Computed values

Formula  Symmetry  Case  Functional  Result  experimental value
indium sesquiselenide (In2Se3)  No. 164  -  r2SCAN+rVV10  volume 25.9 Å³/atom  In2Se3 (R-3m): volume 27.85 Å³/atom (diffraction)
NaSrLaZn3O6  No. 1  -  r2SCAN  lattice thermal conductivity in its best direction at 300 K by the Boltzmann equation in r2SCAN 2.06 W/(m K)  -
LuHfRhIr  F-43m  -  LDA  net magnetic moment 0.00 μB/atom  -
Cs2SnTe3  No. 2  -  HSE06  net magnetic moment 0.00 μB/atom  -
lead metastannate (PbSnO3)  No. 161  -  HSE06  computed band gap 2.91 eV  PbSnO3 (Fd-3m): band gap 2.8 eV (powder, UV-vis diffuse reflectance)
LiCu2TaTe4  No. 111  temperature: 300  r2SCAN+rVV10  lattice thermal conductivity along c at 300 K by the Boltzmann equation in r2SCAN 3.22 W/(m K)  -
Ti2MoSi2N6 (0001)  No. 194  -  r2SCAN  surface energy 0.06 J/m2  -
MgFeP2O7  P-1  -  PBEsol, on the structure from r2SCAN+U  electronic permittivity in PBEsol 3.43  -